Calculated properties

[WC] Fe₂PtNi (Pmmm), +0.8% biaxial strain in the (010) plane: average DOS within approximately ±0.2 eV of the Fermi level = 0.634 states/eV per atom, average v_F = 3.969 10⁵ m/s, degree of spin polarisation around E_F = -42.21 %, maximum spin magnetic moment on a single atom = 2.663 μB
[DFT (PBEsol)] mercuric fluoride (Fm3̄m), at 5 GPa (remark: doubtful): static k value = 9
[PET-MAD-S 1.6 (machine-learned potential)] delta′-dititanium nitride, +1.5% biaxial strain in the (001) plane, other dimensions held: elastic strain energy = 7.982 meV per atom, mean in-plane stress σ_∥ (positive = tensile) = 6.544 GPa
[MACE-MPA-0+D3(BJ) (machine-learned potential)] NiBrI (R3m), +1.5% biaxial strain in the (0001) plane: elastic strain energy = 3.225 meV per atom, mean in-plane stress σ_∥ (positive = tensile) = 1.277 GPa
[LAK] SnTiMoS₆ (Cm): average DOS within approximately ±0.2 eV of the Fermi level = 0.413 states/eV per atom
[MACE-MPA-0 (machine-learned potential)] RhCo₃ (Cmmm): E_form = 0.1 eV/atom
[vdW-DF-cx] B1 niobium carbide (remark: without LO-TO splitting): highest Γ-point phonon frequency = 545 cm^-1; vs experiment: zone-centre TO phonon = 17 THz (zone-centre optical mode, TO and LO not distinguished)
[r2SCAN meta-GGA] selenium (C2/m) (remark: doubtful: the k-mesh, or the interpolation on it, may be too coarse): average DOS within approximately ±0.2 eV of the Fermi level = 0.147 states/eV per atom
[DFT (PBEsol)] WMoSe₄, atomically thin sheet, -0.5% biaxial strain in its plane: valence band maximum below the vacuum level = 5.2 eV
[r2SCAN meta-GGA] IrCuAl4 (P4/mmm): average DOS within approximately ±0.2 eV of the Fermi level = 0.362 states/eV per atom
[PBE+U] silver chromium diselenide (R3m), +1% biaxial strain in the (0001) plane: volume per atom = 22 Å3/atom; vs experiment: unstrained AgCrSe2 (R3m): volume = 20.74 Å³/atom (300 K, diffraction)
[DFT (PBE)] In₂GaAlN₄ (Pm), +1% biaxial strain in the (010) plane: elastic strain energy = 2.469 meV per atom, mean in-plane stress σ_∥ (positive = tensile) = 2.963 GPa
[DFT (PBEsol)] spinel mercury chromium sulfide, -1% uniaxial strain along [110]: volume per atom = 19 Å3/atom
[PBE+U] CsGdMo₂O₈ (Pccm): E_form = -2.6 eV/atom
[HSE06@PBE] Pb₂Hg₂SeTe₃ (Cm), +1.2% uniaxial strain along [010]: theoretical direct band gap = 1.148 eV
[AM05] Pd2Ni2SiGe3 (Pm) (remark: doubtful: it includes the strain energy of another functional's geometry): E_form = -0.5 eV/atom
[DFT (PBEsol)] β-Sn3N4 (P63/m): elastic tensor component C44 = 33.79 GPa
[DFT-LDA] Ir₂NiCuAl₄ (Cmmm), +1.2% uniaxial strain along [010]: volume per atom = 13 Å3/atom
[PBE+U] Cr2Sb2Al2O9 (Pbam): lattice parameter along the a axis = 8.046 Å, b-axis lattice constant = 8.175 Å, unit-cell parameter c = 5.893 Å
[optB88-vdW] Ta3VS10 (Pmm2), at 4 GPa: volume per atom = 21 Å3/atom
[GFN1-xTB (tight binding)] SnGeSi₆ (Amm2), -0.8% uniaxial strain along [010]: theoretical band-gap energy = 0.0 eV
[DFT (PBE)] PtAuNi₂Si₂ (P3m1), -1% biaxial strain in the (0001) plane: theoretical band-gap energy = 0.0 eV
[revPBE] Sr₃VO₄ (Pm3̄m): E_form = -2.1 eV/atom
[PET-OMAD-S (machine-learned potential)] MgHgZn₂O₄ (P3m1), +2.25% shear strain between [0001] and [1-100] (remark: without LO-TO splitting): highest Γ-point phonon frequency = 588 cm^-1